Computed values

Compound  Space group  Case  Theory  Remark  Result  expt.
Ba(BF₄)₂  C2/m, monoclinic  -  rev-vdW-DF2  -  calculated electronic band gap 8.21 eV  -
HoTa₃O₉  P2₁/m, monoclinic  -  r2SCANh  -  crystallographic density D_x 8.92 g/cc; energy above the convex hull of competing phases 2 meV per atom  -
Cu₂GaAlTe₄  I4̄, tetragonal  -  a thermal average over PBEsol's bands (fitted to HSE06's, with spin-orbit coupling)  -  electron conductivity effective mass (HSE06) 0.280 m_e  -
Zn₃BeS₄  R3m, rhombohedral  -  B3LYP  without LO-TO splitting  highest-frequency Γ mode without LO–TO splitting 588 cm^-1  -
Ag₆Zn₇(101̄7)  R3̄m, rhombohedral  -  r²SCAN  -  surface energy 1.06 J m-2  -
Cu₂GaBS₄  I4̄, tetragonal  -  HSE06  -  calculated minimum direct band gap 3.10 eV; crystallographic density D_x 4.23 g/cc; energy above the convex hull of competing phases 9 meV per atom  -
ordered Mg₀.₈Zn₀.₂Se  Cmc2₁, orthorhombic  -  HSEsol  -  ΔE_f -1.29 eV/atom  -
Mg₃MoN₄(010)  Pmn2₁, orthorhombic  -  r²SCAN  -  ionization energy 4.78 eV  -
TiSi₂O₆  C2, monoclinic  temperature: 300  Boltzmann equation in r2SCAN  -  average κ_L at room temperature (BTE, r2SCAN) 2.94 W/mK; lowest directional κ_L at room temperature (r2SCAN) 2.62 W/mK; κ_L anisotropy (max/min) at room temperature from the r²SCAN phonon BTE 1.34; mean relative phonon linewidth at room temperature (BTE, r2SCAN) 3.40 %; coherence fraction κ_C/(κ_P + κ_C) at room temperature from r2SCAN BTE calculations 13.40 %  -
Ga₂MoO₆  P4₂/mnm, tetragonal  -  HSE06  -  calculated electronic band gap 2.10 eV  -
CaTi₄O₉  P4/n, tetragonal  -  r²SCAN  -  crystallographic density D_x 3.66 g/cc; energy above the convex hull of competing phases 114 meV per atom; cohesive energy per atom 6.57 eV/atom  -
SrZn2O3  Immm  -  HSE06  -  aa component of the lattice thermal conductivity tensor at room temperature (phonon Boltzmann equation, DFT-HSE06) 4.04 W/mK; κ_lat along the b axis at room temperature from the phonon Boltzmann equation in HSE06 4.31 W/mK; lattice thermal cond. κ_latt ∥ c (T = 300 K, HSE06, Boltzmann eq.) 3.64 W/mK; HSE06 BTE mean free path Λ_50 at 50% thermal conductivity accumulation at room temperature 12.2 nm; average lattice thermal conductivity without isotope scattering at room temperature from the Boltzmann transport equation using HSE06 4.02 W/mK; four-phonon scattering fraction for heat-carrying phonons at room temperature (BTE, HSE06) 12.8 %  -
CrVO3  R3c  start: r²SCAN  spin-polarised G0W0@r2SCAN  -  G0W0 quasiparticle energy of the lowest unoccupied d level measured from E_C (r2SCAN start) 0.00 eV  -
Ti₆Ni₇  R3̄m, rhombohedral  -  r²SCAN  -  calculated electronic band gap 0.00 eV  -
La₂Ir₉B₆  P6/mmm, hexagonal  -  r²SCAN  -  ΔE_f -0.67 eV/atom  -
4H-ZnS  P63mc  -  HSE06  -  volume 20.0 Å³/atom  volume = 19.81 Å³/atom (4-layer polytype, diffraction)
AsSe₂  P3̄m1, trigonal  -  r2SCAN+rVV10  -  calculated electronic band gap 0.00 eV  -
NiIr3  I4/mmm  (213) surface  r²SCAN  -  surface energy 2.71 J m-2  -
Mo₉Se₁₁(112̄0)  P6₃/m, hexagonal  -  r²SCAN  -  work function 5.44 eV  -
Y2CTe  P63/mmc  -  HSE06  without scattering by electrons; metallic, and in good metals electrons carry most of the heat; the lattice part leaves out scattering by electrons, so may be too high  aa component of the lattice thermal conductivity tensor at room temperature (phonon Boltzmann equation, DFT-HSE06) 5.17 W/mK; κ_lat along the b axis at room temperature from the phonon Boltzmann equation in HSE06 5.17 W/mK; lattice thermal cond. κ_latt ∥ c (T = 300 K, HSE06, Boltzmann eq.) 5.94 W/mK; average lattice thermal conductivity without isotope scattering at room temperature from the Boltzmann transport equation using HSE06 5.52 W/mK; lattice thermal conductivity (LTC) along the highest-LTC direction, HSE06-BTE, 300 K 5.94 W/mK  -
Na₂CaP₄O₁₂  P4/nbm, tetragonal  gap: HSE06, wavelength: 589, thickness: 500  r2SCAN with independent particles and HSE06's gap, where absorption reaches 1 per μm  0.49 eV above the gap  photon energy at which the absorption coefficient reaches 1 μm⁻¹ 8.01 eV  -
SrInIO₆  P3̄1c, trigonal  -  r²SCAN  -  ΔE_f -1.56 eV/atom  -
Sc₅Mo₂C₇  Imm2, orthorhombic  -  r²SCAN  -  volume 11.8 Å³/atom  -
CsHoTe₂  P6₃/mmc, hexagonal  -  r2SCAN+rVV10  -  volume 38.2 Å³/atom  -
Nd₃Te₄  I4̄3d, cubic  -  a learned potential, Reuss's bound at 300 K, on a structure that the potential relaxed and DFT didn't  -  Reuss-averaged bulk modulus B_R at room temperature (ML potential) 56.5 GPa  -
Ba₂(CN₂)F₂  Cmce, orthorhombic  -  r²SCAN  -  magnetization M 0.00 μ_B/atom  -
Lu₃Ga₅O₁₂ garnet  -  -  G0W0@r2SCAN (with r2SCAN's spin-orbit coupling added)  -  calculated smallest direct gap from G0W0 with spin-orbit coupling 5.86 eV; calculated G₀W₀+SOC gap difference E_g(direct) − E_g(fundamental) 0.00 eV  -
LaYCr₂O₈  I4̄m2, tetragonal  -  r2SCAN+U  -  magnetization M 0.17 μ_B/atom  -
Sr₂N  R3̄m, rhombohedral  -  optB86b-vdW  -  magnetization M 0.00 μ_B/atom  -
La3ZnSi3  Cmcm  -  r²SCAN  -  ΔE_f -0.65 eV/atom  -
Zn2SnSiN4  Pmn21  -  r²SCAN  -  crystallographic density D_x 5.89 g/cc; energy above the convex hull of competing phases 21 meV per atom; cohesive energy per atom 4.24 eV/atom  -
Fe₃Co₄Ga  P4̄m2, tetragonal  -  r²SCAN  -  crystallographic density D_x 8.51 g/cc; energy above the convex hull of competing phases 162 meV per atom; cohesive energy per atom 4.55 eV/atom; density of states at the Fermi level 0.61 per eV per atom  -